{"compound": "BiTeI (bismuth telluroiodide)", "space_group": "P6_3mc", "method": "r2SCAN+rVV10", "remark": "doubtful: it includes the strain energy of another functional's geometry", "energy of formation [eV per atom]": -0.5, "measured": "BiTeI (P3m1): formation enthalpy = -82.58 kJ/mol (298 K, EMF data of Aliev and Babanly 2008)"}
{"compound": "geikielite (magnesium titanate)", "space_group": "R-3", "method": "GW (G0W0@PBEsol)", "theoretical smallest direct gap [eV]": 5.941, "measured": "band gap = 3.7 eV (geikielite)"}
{"compound": "Cu3Au-type PdCu3", "system": "+1% biaxial strain in the (111) plane", "method": "GGA-PBEsol", "lowest optical phonon at the zone centre (negative if imaginary) [cm⁻¹]": 144.0}
{"compound": "Bi3As", "space_group": "Cm", "method": "GGA-PBE", "density [g/cm³]": 8.857, "mean distance to the nearest neighbour [Å]": 2.906, "lattice constant a [Å]": 8.253, "lattice constant b [Å]": 4.401, "lattice constant c [Å]": 7.630, "β of the conventional cell [°]": 108.3}
{"compound": "orthorhombic lanthanum titanium trioxide", "system": "+1.5% biaxial strain in the (001) plane", "method": "WC", "remark": "doubtful: the average over energy may be far from the value at the Fermi level itself, and can even change the other way", "density of states within about 0.4 eV of the Fermi level [states/eV per atom]": 0.432}
{"compound": "CsMgF3", "space_group": "Pm-3m", "system": "+1.5% uniaxial strain along [111]", "method": "WC", "hole mass (harmonic mean over directions) [m_e]": 1.257}
{"compound": "GeSi7", "space_group": "Pmm2", "method": "LDA", "transverse speed of sound in a polycrystal [km/s]": 4.804, "elastic Debye temperature [K]": 584.7}
{"compound": "B3 aluminum phosphide", "method": "GFN1-xTB (tight binding)", "bulk modulus [GPa]": 70, "measured": "bulk modulus = 95 GPa"}
{"compound": "zinc blende silicon carbide", "system": "+1% biaxial strain in the (111) plane", "method": "GGA-PBEsol", "energy relative to the unstrained cell [meV/atom]": 3.690, "mean in-plane stress, positive in tension [GPa]": 5.676}
{"compound": "TaRuO4", "space_group": "P2_1/c", "system": "+2.4% uniaxial strain along [001]", "method": "MACE-MPA-0 (machine-learned potential)", "volume [Å³ per atom]": 11}
{"compound": "NbMoSe4", "system": "ultrathin sheet, +0.8% biaxial strain in its plane", "method": "GFN1-xTB (tight binding)", "density of states within about 0.2 eV of the Fermi level [states/eV per atom]": 0.731, "energy relative to the unstrained cell [meV/atom]": 1.077, "mean in-plane stress, positive in tension [N/m]": 0.595}
{"compound": "Zr6CN3", "space_group": "R3", "method": "PET-OMAD-S (machine-learned potential)", "elastic constant C44 [GPa]": 101.3}
{"compound": "Cr2MnSb3", "space_group": "P-3m1", "method": "GGA-PBEsol", "remark": "doubtful", "net moment [μB per atom]": 1.4}
{"compound": "Ag2CoSb", "space_group": "Fm-3m", "system": "on the lattice of Ag2CoAl", "method": "GGA-PBE", "remark": "doubtful", "largest spin moment on one atom [μB]": 0.991}
{"compound": "Mg4MnNi3O8", "space_group": "R-3m", "method": "PBE+U", "energy of formation [eV per atom]": -2.2}
{"compound": "NaLiTa2O6", "space_group": "Cmmm", "method": "HSE03", "theoretical smallest direct gap [eV]": 3.971}